First-principles data

NiSeS (Pca21) / r2SCAN+rVV10 / crystallographic density Dx: 5.42 g/cc / decomposition energy (negative if stable): 105 meV/atom / cohesion energy: 3.86 eV/atom
AgInS2 (R-3m) / r2SCAN+rVV10 / cell volume per atom: 19.6 Å3/atom [experiment: volume 19.76 Å³/atom (diffraction)]
MnO(SeO3) (P21/m) / r2SCAN / maximum local magnetic moment: 2.35 Bohr magnetons / magnetization: 0.00 T / magnetic energy difference ΔE = E_other − EFM (lowest-energy other order): -16 meV per magnetic atom [experiment: MnO(SeO3) (β, ZnSO4 type, Pnma): ordered moment 4.95 μB (for Mn, 5 K, neutron diffraction)]
SrBeNBr (Cmce) / r2SCAN / cell volume per atom: 18.6 Å3/atom
CoCr2Br6 (Pnn2) / r2SCAN+U+rVV10 / crystallographic density Dx: 4.74 g/cc
RaSc2Se4 (Pnma) / r2SCAN+rVV10 / crystallographic density Dx: 5.69 g/cc / decomposition energy (negative if stable): -41 meV/atom / cohesion energy: 5.08 eV/atom
NiCoGeO4 (Imma) / PBE / crystallographic density Dx: 5.81 g/cc / decomposition energy (negative if stable): 117 meV/atom / cohesion energy: 4.78 eV/atom
ThFe2Ge2 (I4/mmm) / r2SCAN / cell volume per atom: 17.8 Å3/atom
BaRh2Si2 (I4/mmm) / PBE / formation energy from the elements: -0.86 eV/atom
NiMnF6 (R-3) / PBE+U / maximum local magnetic moment: 2.62 Bohr magnetons / magnetization: 0.58 T / magnetic energy difference ΔE = E_other − EFM (lowest-energy other order): 9 meV per magnetic atom [experiment: saturation moment per atom 0.569 μB (LiSbF6 type, 4.2 K, magnetization vs 1/H)]
half-Heusler ZrRhSb / r2SCAN / crystallographic density Dx: 8.41 g/cc / decomposition energy (negative if stable): -315 meV/atom / cohesion energy: 5.70 eV/atom
MgNiGe (F-43m) / r2SCAN / cell volume per atom: 15.9 Å3/atom [experiment: MgNiGe (Pnma): volume 15.25 Å³/atom (293 K, diffraction)]